First-principles data

## Al2Ge2O7 [C2/c, no. 15], (001) face, film 9.1 angstroms in thickness
DFT-PBE results
electron affinity: 4.47 eV

## Y2Sc3AlN6 [C2/m], (010) surface, 14.6 Å film
DFT-PBE results
electron affinity: 2.36 eV

## OsSbSe [P21/c], (010) surface, 6.3 Å film
DFT-PBEsol results
electron affinity: 4.59 eV

## orthorhombic iron diselenide, (010) face, film 11.6 angstroms in thickness
DFT-r2SCAN results
remark: doubtful
electron affinity: 4.90 eV

## InGaSeTe, sheet
DFT-PBEsol results
remark: doubtful
electron affinity: 4.50 eV

## ordered Mg0.5Zn0.5O [Cm, no. 8], (010) face, film 8.2 angstroms in thickness
DFT-PBEsol results
electron affinity: 3.63 eV

## Rb2PtI6 [Fm-3m], (111) surface, 19.3 Å film
DFT-PBEsol results
electron affinity: 4.97 eV

## rock-salt calcium selenide [Fm-3m, no. 225], (001) face, film 14.7 angstroms in thickness
HSE06@PBE results
electron affinity: 2.13 eV
expt.: CaSe (Fm-3m): electron affinity 2.32 eV (temperature dependence of conductivity and thermionic emission)

## MoTe4Br [P-1, no. 2], free-standing 2D crystal, N = 2 layers
DFT (LDA) results
electron affinity: 4.28 eV

## InTe (indium monotelluride) [C2/m, no. 12], (010) face, film 4.5 angstroms in thickness
PBE+D3(BJ) results
electron affinity: 4.30 eV

## perovskite NaSbO3 [Pnma], (100) surface, 5.5 Å film
HSE06@PBE results
electron affinity: 4.45 eV

## In2NP [P3m1, no. 156], (11-20) face, film 7.6 angstroms in thickness
DFT (LDA) results
electron affinity: 4.84 eV